Simulation summary

Within DFT-PBEsol, Ag<sub>4</sub>Al<sub>2</sub>GdY<sub>5</sub> (No. 139) is found to have a magnetization M of 0.60 μB/atom.
AgBrCl<sub>3</sub>RbTl<sub>2</sub> (No. 6) was studied in PET-OMAD-S (machine-learned potential), where its volume equals 31.6 Å3/atom.
Br<sub>2</sub>I<sub>2</sub>Sn (No. 15) was studied in HSE06+D3(BJ), where its volume equals 39.0 Å3/atom.
Within WC, SnPt3O8 (C2/m) is found to have an electron effective mass of 1.52 m₀.
LiNb3O8 (C2/c) was studied in DFT-HSE06, where its calculated energy gap equals 4.46 eV. As measured, LiNb3O8 (P21/c) has a band gap of 3.71 eV (powder, diffuse reflectance).
Within GFN1-xTB (tight binding), Ga<sub>2</sub>InN<sub>3</sub> (No. 119) (uniaxially strained by +3% along [001], zero transverse strain) is found to have a strain energy of 5.083 meV per atom and a tension-positive uniaxial stress of 3.760 GPa.
Within DFT-HSE06, La2NiSb (Amm2) is found to have a calculated energy gap of 0.00 eV.
AlNbO<sub>4</sub> (No. 216) was studied in AM05 (remark: doubtful), where its harmonic mean of the directional hole effective masses equals 2.345 m₀.
Within DFT-HSE06, AuInY<sub>2</sub> (No. 123) (remark: doubtful) is found to have a Fermi velocity averaged over the Fermi surface of 6.776 10⁵ m/s.
Within DFT-PBEsol, P<sub>2</sub>PdW (No. 194) is found to have a C33 of 320.4 GPa, a C44 of 111.8 GPa, a Hill-averaged Poisson ratio of 0.329, an isotropic aggregate V<sub>P</sub> of 5.538 km s⁻¹, a polycrystalline transverse sound velocity of 2.793 km s⁻¹ and a Θ<sub>D</sub> (elastic) of 379.8 K.
Within GLLB-SC, CsBe4P3 (P4/mmm) (at 8 GPa) is found to have a calculated lowest direct band-gap energy E<sub>dir</sub> of 1.336 eV.
InAl3P3Sb (P3m1) was studied in MACE-MPA-0 (machine-learned potential), where its C44 equals 30.24 GPa, its Hill-averaged Poisson ratio equals 0.307, its empirical Vickers hardness estimate equals 4.893 GPa, its isotropic aggregate V<sub>P</sub> equals 5.758 km s⁻¹, its polycrystalline transverse sound velocity equals 3.038 km s⁻¹ and its Θ<sub>D</sub> (elastic) equals 349.3 K.